Experiment gives LiPd2Sn (Fm-3m) a volume of 15.36 Å³/atom (diffraction). optB88-vdW predicts that LiPd₂Sn intermetallic in No. 225 has a volume of 16.5 Å³/atom.